Simulation summary

KLu(CO3)2 (C2/c) by r2SCAN -> electron effective mass for density of states calculations 1.4 mₑ, 300 K effective density of conduction-band states N_C 4.2e+19 cm⁻³, ΔE to next CB 0.24 eV, hole mass 3.4 mₑ, effective hole mass for density of states calculations 7.1 mₑ, valence-band effective DOS at 300 K 4.7e+20 cm⁻³
BaNiCuAs2 (barium nickel copper arsenide) (I-4m2) by r2SCAN -> compression modulus 65 GPa
Ta3InB2 (tantalum indium boride) (P63/mmc) by r2SCAN -> Ta 5d orbital occupancy per atom 3.9, tantalum 5d band centre (filled states only, Fermi level at zero) -2.98 eV, In 5s orbital occupancy per atom 1.1, indium 5s band centre (filled states only, Fermi level at zero) -5.72 eV, In 5p orbital occupancy per atom 2.2, indium 5p band centre (filled states only, Fermi level at zero) -3.09 eV
Bi2MnTe4 (manganese bismuth telluride) (R-3m) by r2SCAN+rVV10 -> maximum spin moment within an atomic sphere 4.47 μ_B; vs experimental value: ordered moment 4.04 μB (for Mn, 10 K, neutron powder diffraction)
Sr(HF2)F (P21/c) by r2SCAN -> minimum hydrogen–fluorine bond distance d_min 1.12 Å, minimum strontium–fluorine bond distance d_min 2.39 Å
Ca5Mg4In4 (I4/m) by r2SCAN -> enthalpy of formation -0.38 eV atom⁻¹
TlBiF6 (thallium bismuth fluoride) (P-31c) by r2SCAN -> m_e* (∥ ab) 1.2 mₑ, m_e*[001] 0.70 mₑ
C17H13ClO6 (P-1) by r2SCAN+rVV10 -> electron effective mass at 25° from [1−10] 4.3 mₑ, effective mass of electrons at an angle of 28° to the normal of the (100) plane 5.6 mₑ, electron effective mass at 6° from [011] 10 mₑ
CsCaBiO3 (cesium calcium bismuth oxide) (P21/m) by r2SCAN+rVV10 shifted to the HSE06 gap -> photon energy hν at the 1 per micron onset of direct absorption 3.72 eV, computed onset energy in excess of the band gap E_g 0.27 eV, photon energy hν at the 10 per micron onset of direct absorption 3.80 eV, direct optical absorption coefficient α at λ = 589 nm 0.00 per μm, ideal PCE at 0.5 μm absorber thickness (direct transitions only) 0.5 %
LiNb3O8 (Cmcm) by r2SCAN+SOC -> spin splitting of the valence band 0.00 meV, valence-band spin-splitting constant 0.00 eV Å, spin-orbit-induced spin splitting in the conduction band 0.00 meV, coefficient α of the linear-in-k spin splitting in the conduction band 0.00 eV Å
BaBiTe2F (P4/nmm) by r2SCAN+rVV10 shifted to the HSE06 gap -> photon energy hν at the 10 per micron onset of direct absorption 1.13 eV, ideal PCE at 0.5 μm absorber thickness (direct transitions only) 25.7 %
Y3Rh2Au (P4/mmm) by r2SCAN -> maximum ρλ over the transport axes 12.7 ×10⁻¹⁶ Ω m²
Sb2CNS3F11 (P-1), 121Sb Mössbauer spectrum by r2SCAN+rVV10 -> average isomer shift relative to InSb 9.63 mm/s
Ta4Pt3S16 (C2/m) by r2SCAN+rVV10 -> Pt 5d PDOS at E_F (states/eV/Pt atom) 0.030, Ta 5d PDOS at E_F (states/eV/Ta atom) 0.19, S 3p PDOS at E_F (states/eV/S atom) 0.074
KNaCuCl3 (potassium sodium copper chloride) (Cmcm) by r2SCAN shifted to the HSE06 gap -> long-wavelength index of refraction 1.67, ion-clamped dielectric constant 2.78, index of refraction at 589 nm 1.69, birefringence Δn at long wavelengths 0.019, Δn at 589 nm 0.024, ν_d 40
intermetallic Sr3Ag2Sn4 (C2/m) by r2SCAN -> N(E_F) with SOC 0.39 per eV per atom